DFT results

thortveitite-type Cd2As2O7 [C2/m] by PBEsol => volume 13.9 Å³ per atom [experiment: volume = 13.55 Å³/atom (293 K, diffraction)]
SiSn [Cm], -2% uniaxial strain along [010] by PBEsol => longest distance from Si to its first shell of neighbours 2.600 Å, mean transverse strain 0.500 %
InGa3AlP5 [Cm], on the lattice of InGa3AlAs5 by LDA => hole mass (harmonic mean over directions) 0.097 m_e
Na$_{2}$Sb$_{2}$Ni$_{2}$O$_{7}$ [C2/m, monoclinic] by r2SCAN => largest spin moment on one atom 1.860 μB
FeCoNi [I4mm] by r2SCAN => net magnetic moment 1.80 μB per atom [experiment: Fe0.333Co0.333Ni0.333 (alloy, Fm-3m): saturation moment per atom = 1.702 μB (5 K, SQUID magnetometry)]
Na$_{2}$SiO$_{3}$ [Cmc2$_{1}$, orthorhombic] by MACE-MPA-0 (machine-learned potential) => volume 13.4 Å³ per atom [experiment: volume = 12.58 Å³/atom (diffraction)]
Cu$_{3}$NiPt [R3m, rhombohedral], (0001) plane strained biaxially by +3% by PBEsol => calculated band gap 0.00 eV
Pb$_{2}$RbCsI$_{6}$ [P4/mmm, tetragonal] by PBEsol => hole mass (harmonic mean over directions) 0.107 m_e